First-principles data

Formula  Space group  System  Functional  Remark  Result  observed
Ge₈S₃Se₃Te₂  Cm  -  hybrid DFT (HSE06)  -  calculated minimum direct band gap 1.493 eV  -
Pd₃Mg₄  R3̄  neutral vacancy on the Mg sublattice (next to 2 Mg and 6 Pd), supercell of 28 atoms, under palladium-rich conditions  r²SCAN+SOC  doubtful: it includes the strain energy of another functional's geometry  formation energy -0.9 eV  -
Ni₂ZrGe₃  I4/mmm  As replacing Ge (5-fold site), site fraction 1/12  DFT (r2SCAN)  -  DOS near EF (about ±0.4 eV) 0.369 states/eV per atom  -
TlSe-type thallium monosulfide  -  (101)-oriented surface, 5.1 Å thick film  DFT (r2SCAN)  -  mean nearest-neighbour distance 2.692 Å; extent of the slab's atomic coordinates along the surface normal 4.235 Å; shortest nearest-neighbor distance 2.528 Å  -
Ga₃ZnHf₃  C2/m  Ge replacing Ga (next to 1 Ga, 5 Hf and 3 Zn), site fraction 1/18  DFT (LDA)  -  DOS near EF (about ±0.4 eV) 0.501 states/eV per atom  -
cubic Cs2NaAlF6  Fm-3m  (110) surface, 6.1 Å film  PBEsol+D3  doubtful: it includes the strain energy of another functional's geometry  surface energy per unit area 0.6 J m-2  -
MoNb₄HfN₆  R3  -  PET-OMat-S (machine-learned potential)  -  formation energy -1.1 eV atom⁻¹  -
NbLaSr₂N₄  Pmn2₁  neutral interstitial La, 32 atoms/cell  DD-r²SCANH  -  calculated widest band gap in the vicinity of the Fermi level 1.626 eV; calculated E_LUMO − E_HOMO 0.728 eV; cell spin magnetic moment 3 Bohr magnetons; max. atomic spin moment ms 0.110 Bohr magnetons  -
CaRh2Ge2  P4/nmm  (100) surface, 6.3 Å film  SOGGA  -  work function φ 3.9 eV  -
W₃IrO₈  Immm  -  DFT (PBEsol)  -  volume 11 Å³/atom  -
BaBiBS4  P-1  -  DFT (LDA)  -  calculated widest band gap in the vicinity of the Fermi level 1.901 eV; calculated E_LUMO − E_HOMO 1.901 eV  BaBiBS4 (C2/m): band gap = 2.34 eV (experimental value quoted from Geng et al.)
NbWS3Se  -  Sb substituting for Se in a sheet, 1 in 6  HSEsol+SOC  doubtful  work function φ 6.1 eV  -
In₂Y₆O  Fm3̄m  neutral vacancy on the Y sublattice, 36-atom cell, μi = μi(pure element)  DFT (r2SCAN)  doubtful  formation energy 1.1 eV  -
RuTa  -  (010) film, around 10 angstroms thick, outermost ruthenium swapped out for cobalt  hybrid DFT (HSE06)  -  calculated band-gap energy 0.0 eV  -
NbRuCoAl  P4mm  neutral Co-on-Ru antisite (next to 4 Al, 1 Co, 4 Nb and 5 Ru), 48-atom cell  DFT (PBEsol)  not the ground state  DOS near EF (about ±0.4 eV) 0.675 states/eV per atom; spin polarisation in the vicinity of the Fermi level 1.57 %; cell spin magnetic moment 8.219 Bohr magnetons; max. atomic spin moment ms 1.412 Bohr magnetons  -
HgCd₂MgTe₄  I4̄  -  DFT (r2SCAN)  -  calculated widest band gap in the vicinity of the Fermi level 1.135 eV; calculated E_LUMO − E_HOMO 1.135 eV  -
elemental gallium  Cmcm  (010)-oriented surface, 12.0 Å thick film  hybrid DFT (HSE06)  -  calculated band-gap energy 0.0 eV  bulk Ga (Cmce): band gap = 0 eV (a metal, no gap)
Ga₃Zn₄AgSr₂  P4̄m2  neutral Ag antisite on the Zn site (site 3 of 3), 30 atoms/cell  DFT (r2SCAN)  -  DOS near EF (about ±0.4 eV) 0.380 states/eV per atom  -
AlInS₂  I4/mcm  -  DFT (r2SCAN)  -  DOS near EF (about ±0.2 eV) 0.036 states/eV per atom  -
Cr₅V₄  I4/mmm  (110)-oriented surface, 18.3 Å thick film  r²SCAN+rVV10  -  work function φ 5.0 eV  -
titania-II  -  Cu replacing Ti, 25% Cu doping  PBEsol+DMFT  -  largest long-lived d-shell local moment in the paramagnetic state 0.350 Bohr magnetons; maximum instantaneous local moment of a d shell 0.986 Bohr magnetons  -
zinc(II) selenide  P4₂/mnm  (101)-oriented surface, 10.4 Å thick film  PET-OMat-S+D3(BJ) (machine-learned potential)  -  surface energy per unit area 0.5 J m-2  ZnSe (F-43m): surface energy = 0.6 J/m² ((110) face, fracture energy, fracture experiments)
PtIrEu  Imma  -  DFT (r2SCAN)  -  DOS near EF (about ±0.4 eV) 2.350 states/eV per atom; spin polarisation in the vicinity of the Fermi level 82.26 %; max. atomic spin moment ms 6.446 Bohr magnetons; EuPt₂–EuIr₂ mixing energy (Fd3̄m endmembers as reference) 10.41 meV per atom  -
MoTi₄  I4/m  (110)-oriented surface, 10.1 Å thick film  r²SCAN+D3(BJ)-ATM  -  work function φ 3.5 eV  -
TlCl2Br  Cm  -  vdW-DF-cx  doubtful  harmonic mean of the directional hole effective masses 3.247 m_0  -
MoFe2Pt3  P4/mmm  -  hybrid DFT (HSE06)  doubtful: it includes the strain energy of another functional's geometry  formation energy -0.5 eV atom⁻¹  -
BaCaAs2  P-6m2  Si substituting for As, 1 in 16  hybrid DFT (HSE06)  doubtful: it includes the strain energy of another functional's geometry  ΔE_sub 2.3 eV  -
CuPd₃Se₆  R3  C replacing Se (site 1 of 2), site fraction 1/24  hybrid DFT (HSE06)  -  ΔE_sub 4.4 eV  -
WSTe  F4̄3m  -  DFT (r2SCAN)  -  formation energy -0.4 eV atom⁻¹  -
Y3Pd2  P4/mbm  (100) surface, 7.7 Å film  hybrid DFT (HSE06)  -  work function φ 3.1 eV  -
InTl₄I₅  Immm  (010)-oriented surface, 6.9 Å thick film  DFT (r2SCAN)  -  surface energy per unit area 0.1 J m-2  -
V2IrTe6  C2/m  -  DFT (PBEsol)  -  total magnetic moment per atom 0.3 μB/atom  -